formula, space group, case, observed, method, "calculated direct gap Eg,dir [eV]"
HfO4Ti, "Cmmm, #65", -, -, r²SCAN, 2.650
Ga2CS, R3m, -, -, GW (G0W0@PBE), 2.117
Li2ZrWO6, R3, -, -, GW (G0W0@PBEsol), 4.692
OZn, -, -, "band gap = 3.3 eV (adamantine, 300 K)", WC, 0.619
wurtzite InP, "P63mc, #186", under 1.5 GPa pressure, "InP (P63mc): band gap = 1.42 eV (nanostructure, 300 K, photoluminescence)", HSE06@PBE, 1.289
CaTe2, "Pa-3, #205", -, -, PBE, 1.794
Si3Sn, "P-4m2, #115", -3% (001) biaxial strain, -, PBE0, 1.890
rock-salt CaO, Fm-3m, at 0.5 GPa, "CaO (Fm-3m) at ambient pressure: smallest direct gap = 7.08 eV (assigned to Γ though others put the least direct gap at X, at an unstated temperature)", PBE, 4.032